Calculated properties

Formula	Symmetry	System	Method	Theoretical band gap [eV]	experiment
Ti3N4	#12	same cell size and shape as Hf3N4	r2SCAN0	2.28	unstrained Ti3N4 (phase not stated): optical gap = 0.93 eV
PbMgBiH	#129	same cell size and shape as BaMgBiH	DFT (PBEsol)	0.00	-
MnLi5	#65	same cell size and shape as MnPt5	DFT-LDA	0.00	-
AgRhO2	#194	same cell size and shape as AuRhO2	HSE06 hybrid DFT	2.24	unstrained AgRhO2 (R-3m): band gap = 1.7 eV (powder, diffuse reflectance)
Mo2Co3Ag	#187	-	PBEsol+DMFT	0.00	-
MgCu2GeTe3Se	#8	same cell size and shape as MgCu2SiTe3Se	SCAN	0.36	-
PdTeO4	#15	-	HSE06 hybrid DFT	2.17	-
GeGaSbS	#156	-	HSE06+D3(BJ)	0.74	-